Calculated properties

AM05 gives TaInSeS in Pmc21 (2 + 2 superlattice) a formation energy of -0.82 eV/atom.

DFT (PBEsol) gives TaNbCN in Pmm2 (2 + 2 superlattice) a formation energy of -0.82 eV/atom.

DFT (PBEsol) predicts that monoclinic Ge₂In₃Mg₃ in Pm (remark: doubtful: it includes the strain energy of another functional's geometry) has a formation energy of -0.06 eV/atom.

DFT (r2SCAN) predicts that orthorhombic As₂In₃N in Imm2 (remark: doubtful: it includes the strain energy of another functional's geometry) has a formation energy of -0.18 eV/atom.

DFT (LDA) predicts that orthorhombic Na₂SiO₃ (sodium metasilicate) in Cmc2₁ has a formation energy of -2.65 eV/atom. As measured, Na2SiO3 (Cmc21) has a formation enthalpy of -1600 kJ/mol (298 K, Kubaschewski's thermochemical tables).

DFT (PBEsol) gives hexagonal CsS₃Ta in P6₃mc a formation energy of -1.17 eV/atom.

RPBE gives PbCdSeTe in R3m (remark: doubtful: it includes the strain energy of another functional's geometry) a formation energy of -0.39 eV/atom.

PET-OMat-S (machine-learned potential) predicts that hexagonal HgSe₂Zn in P6₃mc has a formation energy of -0.42 eV/atom.